Computed values

H (Cmmm) by HSE06@PBE -> computed band gap 9.80 eV; vs expt.: H2 (solid, P63/mmc): band gap = 15.0 eV (solid molecular hydrogen)
TiSiO4 (I-4), +0.5% biaxial strain in the (110) plane by rigid-ion Morse (force field) -> energy relative to the unstrained structure 0.277 meV atom⁻¹, average in-plane stress (tensile positive) 0.442 GPa
rhombohedral ScBi2FeO6 (R3) by SevenNet-0 (machine-learned potential) -> G_VRH 39.78 GPa, polycrystalline Young's modulus (Hill) 102.2 GPa, elastic constant C11 161.4 GPa, elastic constant C12 78.66 GPa, elastic constant C13 36.20 GPa, elastic constant C33 113.3 GPa
orthorhombic Si2GeO6 (C222), -1.6% (001) biaxial strain by GGA-PBEsol -> energy relative to the unstrained structure 2.899 meV atom⁻¹, average in-plane stress (tensile positive) -1.838 GPa
InGaAlSb3 (P3m1), +3.6% uniaxial strain along [11-20], other dimensions held by GGA-PBEsol -> lowest q = 0 optical phonon frequency ν_opt (minus sign if imaginary) 33.97 cm-1
Ta5Ge3 (I4/mcm) by GGA-PBE -> lattice parameter a 6.666 angstrom, cell length c 12.11 angstrom, mass density 13.86 g/cm3, average nearest-neighbour interatomic distance 2.650 angstrom, minimum distance from Ge to its nearest neighbors 2.575 angstrom, longest Ge–X distance (X = first-shell neighbor) 3.027 angstrom; vs expt.: a = 6.599, c = 12.01 Å (α)
TaNb2P3 (Cm) by MACE-MPA-0+D3(BJ) (machine-learned potential) -> heat of formation -1.04 eV per atom
rhombohedral HfZr2Ti2N5 (R-3m) by rSCAN -> density of electronic states g(E) within roughly 0.2 eV on either side of the Fermi level 0.367 states/eV per atom
rhombohedral HfMoCSi (R3m) by GGA-PBEsol -> heat of formation -0.44 eV per atom
c-BN by MS2 -> electron effective mass m* 0.37 mₑ
orthorhombic Ca3CdO4 (Cmmm), [100] axis strained uniaxially by -0.5% by r²SCAN -> energy relative to the unstrained structure 0.227 meV atom⁻¹, applied uniaxial stress (σ > 0 for tension) -0.896 GPa
CsCl-type RbI (Pm-3m), +1% biaxial strain in the (001) plane by GGA-PBE (remark: without LO-TO splitting) -> top zone-centre optical mode 55 cm-1; vs expt.: RbI (Fm-3m): highest zone-centre phonon = 76 cm⁻¹ (film, far-infrared transmission)
Sn2Si3 (Cm), -2% biaxial strain in the (001) plane by GFN1-xTB (tight binding) -> energy relative to the unstrained structure 6.798 meV atom⁻¹, average in-plane stress (tensile positive) -1.997 GPa
PtPb2 (I4/mcm) by GGA-PBE -> density of electronic states g(E) within roughly 0.2 eV on either side of the Fermi level 0.536 states/eV per atom
HfS2, sheet by HSE06@PBE -> ionization potential 6.85 eV
Sr2MgWS6 (I4/m) by GGA-PBEsol -> heat of formation -1.23 eV per atom
trigonal Zn3Hg3S3TeSe2 (P31m) by Stillinger-Weber (force field) -> incompressibility 69 GPa
tetragonal In2PAs (P-4m2) by HSE -> computed band gap 0.73 eV
trigonal MgZnO2 (P3m1) by GW (G0W0@PBE) -> computed band gap 3.56 eV; vs expt.: Mg0.5Zn0.5O (alloy): band gap = 4.5 eV (film)
orthorhombic Cd2SeS (Pmn2_1) by GGA-PBE -> electron effective mass m* 0.08 mₑ
InGaS2 (R3m), +1% biaxial strain in the (0001) plane by LDA -> electron effective mass m* 0.12 mₑ
orthorhombic Pb3CdSeTe3 (Pmmm) by GGA-PBEsol -> incompressibility 49 GPa
tetragonal In8PAs7 (I-42m) by r²SCAN -> computed band gap 0.24 eV
zinc-blende SnS by PET-MAD-S 1.6 (machine-learned potential) (remark: doubtful: it includes the strain energy of another functional's geometry) -> heat of formation -0.12 eV per atom; vs expt.: SnS (Pnma): formation enthalpy = -24.3 kcal/mol (298 K)
hexagonal BiVS4 (P-6m2) by LDA (remark: doubtful: it includes the strain energy of another functional's geometry) -> heat of formation -0.36 eV per atom
monoclinic Sn4S5Se3 (Cm) by LDA (remark: doubtful) -> hole effective mass (harmonic mean over directions) 0.695 mₑ
Ba2TiSnO6 (Amm2), +2.4% uniaxial strain along [001], other dimensions held by PBEsol+U (remark: doubtful) -> hole effective mass (harmonic mean over directions) 1.108 mₑ
cristobalite-type GeO2 (P4_12_12) by rVV10 (remark: doubtful: it includes the strain energy of another functional's geometry) -> relative total energy (C2221 phase taken as zero) -43.19 meV atom⁻¹
hexagonal NbSiC2 (P6_3mc) by GGA-PBEsol -> elastic constant C33 334.3 GPa, elastic constant C44 63.43 GPa
monoclinic Ga4Al3As7 (Cm), Cm ordering, 43% unlike pairs by HSE06@PBE -> computed minimum direct energy gap 1.811 eV
rhombohedral GaAlP2 (R3m), +2.4% (0001) biaxial strain by GGA-PBEsol -> lowest q = 0 optical phonon frequency ν_opt (minus sign if imaginary) 90.28 cm-1
Ge2MnS4, isolated sheet by GGA-PBEsol -> total magnetic moment per atom 0.40 μB per atom